According to RPBE, antifluorite Li2Se (space group Fm-3m) has a volume of 18.8 Å3/atom. In experiments on it, the volume is 18.05 Å³/atom (diffraction).

At the revTPSS level, L12 ScAl3 (space group Pm-3m) shows a volume of 16.9 Å3/atom.

At the rVV10 level, spinel ZnCr<sub>2</sub>S<sub>4</sub> shows a volume of 18.2 Å3/atom. Experiment gives ZnCr2S4 (Fd-3m) a volume of 17.78 Å³/atom (diffraction).

At the r2SCAN-L level, marcasite FeTe<sub>2</sub> shows a volume of 21.4 Å3/atom. Experiment gives it a volume of 21.44 Å³/atom (diffraction).

According to HSE06+D3, BaMn<sub>2</sub>Sb<sub>2</sub> (space group I4/mmm) (remark: D3 may have made this false) has a volume of 26.6 Å3/atom.

At the RPBE level, RbCoF3 (space group Pm-3m) shows a volume of 15.5 Å3/atom.

At the rev-vdW-DF2 level, PbCl2-type ThS<sub>2</sub> (space group Pnma) shows a volume of 22.2 Å3/atom. As measured, it has a volume of 22.25 Å³/atom (diffraction).

According to r2SCAN+D3, Pd<sub>2</sub>In<sub>3</sub> (space group P-3m1) has a volume of 19.6 Å3/atom.

At the GGA-PBEsol level, Ag<sub>3</sub>VO<sub>4</sub> (space group C2/c) shows a volume of 14.0 Å3/atom. As measured, it has a volume of 14.58 Å³/atom (100 K, diffraction).

At the optB86b-vdW level, cuprostibite (Cu<sub>2</sub>Sb) shows a volume of 16.3 Å3/atom. Experiment gives it a volume of 16.28 Å³/atom (diffraction).

At the HSE level, HgF (space group I4/mmm) shows a volume of 20.0 Å3/atom. Measurements on HgF (I4/mmm) find a volume of 18.25 Å³/atom (diffraction).

According to GGA-PBEsol, CaBi<sub>2</sub> (space group Cmcm) has a volume of 29.8 Å3/atom. Experiment gives it a volume of 30.82 Å³/atom (diffraction).